Calculated properties

| formula | symmetry | system | method | remark | total magnetic moment per atom [Bohr magnetons per atom] | observed |
|---|---|---|---|---|---|---|
| delafossite NdCuO₂ | - | - | PBE | - | 0.75 | - |
| monoclinic EuZnAlP₂ | P2/m | - | PBEsol | - | 1.40 | - |
| hexagonal NiPt | P6̄m2 | in the unit cell of NiAg | PBEsol | - | 0.49 | unstrained NiPt (disordered, Fm-3m): saturation moment per atom 0.25 μB (disordered, vibrating sample magnetometer) |
| perovskite-type GdRh₃B | - | -3.6% [001] uniaxial strain | PBE | - | 1.38 | unstrained GdRh3B (cubic perovskite, Pm-3m): saturation moment per atom 1.384 μB (powder, in a saturating field, SQUID magnetometry) |
| orthorhombic Fe₃Ag₃Ga₂ | Pmmm | shear strain of +3.38% between the [010] and [001] directions | r2SCAN | - | 1.03 | - |
| trigonal Mn₂FeO₃ | P3̄m1 | - | PBE | - | 0.00 | - |
| tetragonal SmPtSi₃ | I4mm | - | PBE | - | 1.12 | - |
| rhombohedral ScBi₂FeO₆ | R3 | - | r2SCAN | not the ground state | 0.50 | - |
| tetragonal ThCo₂Ge₂ | P4/nmm | opposite spins on successive (110) layers | r2SCAN | doubtful | 0.13 | - |
| fcc Fe | Fm-3m | - | r2SCAN | not the ground state | 2.81 | Fe (fcc, Fm-3m): saturation moment per atom 2.5 μB (film, metastable fcc, epitaxial, high-spin, lattice constant 3.65 A) |
| triclinic KMnHf₂F₁₁ | P1̄ | - | PBE+U | - | 0.33 | - |
| trigonal RhPt₂Ni | P3m1 | in the unit cell of CoPt₂Ni | PBEsol | - | 0.42 | - |